Relaxed structures from a DFT study of InGaZnO4 (R3m) with Y on 6.25% of the In sites (7.7×10²⁰ cm⁻³); crystal with Ga and Zn in separate layers, periodic array of neutral dopants, at the undoped r2SCAN lattice

They can include metastable forms, forms that only their symmetry keeps from distorting, and reference structures, such as a clean host or a free molecule. Many lattices were held, and may come from another functional.

A doped cell (16 Ga, 15 In, 64 O, 1 Y and 16 Zn atoms), relaxed in r2SCAN on the undoped crystal's lattice:
112
Lattice="-6.6213 3.8228 8.5883 6.6213 3.8228 8.5883 0 7.6456 -8.5883" pbc="T T T"
O 0.011 7.654 -6.11
O 0.001 3.811 -4.113
O -1.536 6.621 -4.131
O 1.666 6.695 -4.113
O -0.005 9.554 -4.114
O 3.311 9.551 -4.115
In 0.03 7.645 -3.018
O 0.015 5.726 -1.969
O -1.626 8.618 -1.994
O 1.668 8.614 -1.971
Zn -0.003 0.002 0.002
Zn -1.655 2.864 0.002
Zn 0.003 5.732 -0.003
Zn -1.654 8.602 -0.032
Zn 1.659 8.603 0.002
Zn 4.963 8.603 0.002
O 0.009 1.917 0.545
O -1.66 4.78 0.546
O -3.311 7.646 0.542
O -0.004 7.649 0.546
O 3.311 7.635 0.545
O -4.967 10.508 0.546
O -1.655 10.508 0.546
O 1.66 4.776 0.554
O 1.683 10.529 0.573
O 4.938 10.529 0.573
Ga 0.007 1.916 2.52
O -1.643 2.873 2.478
O 1.659 2.869 2.514
Ga -1.654 4.781 2.521
Ga 1.656 4.778 2.521
O -3.311 5.734 2.511
O 0 5.734 2.493
O 3.311 5.73 2.514
Ga -3.311 7.646 2.514
Ga -0.002 7.643 2.521
Ga 3.311 7.637 2.52
O -4.966 8.602 2.511
O -1.655 8.602 2.511
O 1.657 8.587 2.478
O 4.965 8.587 2.478
Ga -4.963 10.512 2.521
Ga -1.658 10.512 2.521
Ga 1.633 10.5 2.525
Ga 4.988 10.5 2.525
O -3.311 11.469 2.493
O -0.011 11.477 2.478
O 3.311 11.468 2.714
O -3.311 2.05 4.457
O -4.975 4.785 4.475
O -1.646 4.785 4.475
O 1.65 4.782 4.474
O 4.971 4.782 4.474
O -3.311 7.646 4.47
O -0.001 7.634 4.475
O 3.311 7.651 4.474
O 1.536 10.444 4.457
O -1.666 10.518 4.475
O 0.005 13.377 4.474
Y 3.311 11.468 5.391
In 1.655 2.867 5.531
In -3.311 5.736 5.537
In 3.311 5.735 5.531
In -4.964 8.6 5.537
In -1.657 8.6 5.537
In -1.641 2.893 5.57
In 0 5.734 5.555
In 1.64 8.576 5.57
In 4.981 8.576 5.57
In -3.311 11.468 5.555
In -0.03 11.468 5.57
O -3.311 3.84 6.619
O 0.017 3.828 6.617
O 3.311 3.823 6.585
O -4.962 6.692 6.602
O -1.659 6.692 6.602
O 1.66 6.672 6.617
O 4.962 6.672 6.617
O -0.015 9.548 6.619
O 3.311 9.523 6.594
O -3.311 9.553 6.602
O -1.668 12.437 6.617
O 1.626 12.441 6.594
Zn 3.311 3.823 8.534
Zn -3.311 3.827 8.585
Zn 0.003 3.825 8.59
Zn -4.961 6.693 8.568
Zn -1.661 6.693 8.568
Zn 1.655 6.686 8.59
Zn -3.311 9.551 8.568
Zn -0.003 9.555 8.585
Zn 3.311 9.555 8.557
Zn 1.654 12.425 8.557
O -3.311 5.74 9.142
O -0.009 5.74 9.133
O -1.66 8.599 9.142
O 1.66 8.603 9.135
O 0.004 11.472 9.135
O 3.311 5.702 9.161
Ga -3.311 5.734 11.109
Ga -0.007 5.738 11.108
Ga 3.311 5.76 11.113
O -1.659 6.692 11.102
O 1.643 6.696 11.067
Ga -1.656 8.601 11.109
Ga 1.654 8.604 11.109
O 0 9.557 11.082
Ga 0.002 11.466 11.109
In -1.655 6.689 14.119
In 0 9.557 14.143
In 1.641 6.716 14.158
O -0.017 7.651 15.206
